According to MACE-MPA-0 (machine-learned potential), T1-phase NaNbO$_{3}$ has a volume per atom of 12.4 Å³ per atom. When NaNbO3 (Pbcm) is measured, the volume is 11.92 Å³/atom (diffraction).
According to Stillinger-Weber (force field), trigonal Cd$_{8}$S$_{7}$Se (space group No. 156) (+1.5% axial strain in the [1-100] direction) has a volume per atom of 25.4 Å³ per atom.
According to PBEsol, hexagonal K$_{5}$AgTe$_{3}$ (space group No. 189) (external pressure of 2 GPa) has a volume per atom of 36.0 Å³ per atom.
According to PBE+D3(BJ), HgGaTe2 (space group P-6m2) has a volume per atom of 33.4 Å³ per atom.
At the MACE-MPA-0 (machine-learned potential) level, tetragonal Sc$_{2}$Ru$_{3}$Ni$_{3}$C$_{2}$ (space group No. 115) ((001)-plane biaxial strain: +2%) shows a volume per atom of 12.9 Å³ per atom.
According to LAK, rhombohedral Zr$_{3}$CN (space group No. 161) ((0001)-plane biaxial strain: +3.6%) has a volume per atom of 16.2 Å³ per atom.
At the CHGNet 0.3.0 (machine-learned potential) level, cubic RbGeI$_{3}$ shows a volume per atom of 43.1 Å³ per atom. As measured, it has a volume of 43.07 Å³/atom (diffraction).
At the PET-OMat-S (machine-learned potential) level, tetragonal Ta$_{3}$Nb$_{4}$Ru$_{7}$ (space group No. 99) ((001)-plane biaxial strain: +0.75%) shows a volume per atom of 16.3 Å³ per atom.
According to PBEsol, orthorhombic Cu$_{2}$NiSn (space group No. 38) ((001)-plane biaxial strain: -1%) has a volume per atom of 13.2 Å³ per atom. When unstrained Cu2NiSn (Fm-3m) is measured, the volume is 13.26 Å³/atom (diffraction).
At the bond-order (force field) level, trigonal Cd$_{2}$SeTe (space group No. 156) ((0001)-plane biaxial strain: -1.5%) shows a volume per atom of 30.1 Å³ per atom.
According to PET-OMat-S (machine-learned potential), orthorhombic TiTaSi$_{4}$ (space group No. 22) ((010)-plane biaxial strain: -1%) has a volume per atom of 14.2 Å³ per atom.
At the rigid-ion Morse (force field) level, rutile TiO$_{2}$ (space group No. 136) ((110)-plane biaxial strain: -1.2%) shows a volume per atom of 10.3 Å³ per atom. As measured, unstrained TiO2 (P42/mnm) has a volume of 10.38 Å³/atom (diffraction).
According to PBEsol, hexagonal RuCu (space group No. 187) has a volume per atom of 12.7 Å³ per atom.
At the PBEsol+D3(BJ) level, trigonal Zn$_{2}$PCl (space group No. 156) shows a volume per atom of 20.6 Å³ per atom.
At the MACE-MPA-0 (machine-learned potential) level, rhombohedral CaCo$_{2}$SnO$_{6}$ (space group No. 155) shows a volume per atom of 10.7 Å³ per atom.
According to PBEsol, Cs3ZnBr5 (space group I4/mcm) has a volume per atom of 37.9 Å³ per atom.
According to PBEsol, trigonal Pd$_{2}$Mg$_{3}$ (space group No. 164) has a volume per atom of 18.5 Å³ per atom.
According to PBEsol, chalcopyrite CuInSe$_{2}$ (space group No. 122) ((001)-plane biaxial strain: -1.5%) has a volume per atom of 23.9 Å³ per atom. In the lab, unstrained CuInSe2 (I-42d) shows a volume of 24.26 Å³/atom (diffraction).
According to PBE, cubic PbSe (space group No. 225) (external pressure of 4 GPa) has a volume per atom of 27.8 Å³ per atom. Experiment gives PbSe (Fm-3m) at ambient pressure a volume of 28.45 Å³/atom (120 K, diffraction).
At the SevenNet-0 (machine-learned potential) level, Sc3GaO6 (space group R32) (R32 order with 38% unlike pairs) shows a volume per atom of 11.5 Å³ per atom.
At the PBEsol level, TaSiC2 (space group P63mc) (-0.75% uniaxial strain along [1-100]) shows a volume per atom of 12.1 Å³ per atom.
At the PBE level, tetragonal RbLaZr$_{2}$S$_{6}$ (space group No. 123) shows a volume per atom of 25.0 Å³ per atom.
According to r2SCAN, TaNb2C3 (space group P-6m2) has a volume per atom of 11.6 Å³ per atom.
At the PBE+D3(BJ) level, monoclinic VPtTe$_{4}$ (space group No. 10) ((100)-plane biaxial strain: +1.5%) shows a volume per atom of 24.9 Å³ per atom.
According to Stillinger-Weber (force field), CdZnSeTe (space group P3m1) (-1.5% uniaxial strain along [1-100]) has a volume per atom of 27.9 Å³ per atom.
According to PBE, ZrTiSi4 (space group Pmmn) (+1% biaxial strain in the (010) plane) has a volume per atom of 15.9 Å³ per atom.
According to PBEsol, tetragonal Ti$_{2}$CN (space group No. 123) has a volume per atom of 9.6 Å³ per atom.
According to r2SCAN, tetragonal KMgP (space group No. 129) has a volume per atom of 24.9 Å³ per atom.
According to revPBE, tetragonal NiCuAl$_{2}$ (space group No. 123) (+2% axial strain in the [001] direction) has a volume per atom of 13.0 Å³ per atom.
According to LDA, HfZrV2Si4 (space group Pm) has a volume per atom of 14.6 Å³ per atom.
At the PBE level, FeCoNi2 (space group Pmm2) (-0.5% uniaxial strain along [001]) shows a volume per atom of 11.1 Å³ per atom.
At the PBEsol level, NaLiV2Se4 (space group P2/m) (+0.75% uniaxial strain along [001]) shows a volume per atom of 19.3 Å³ per atom.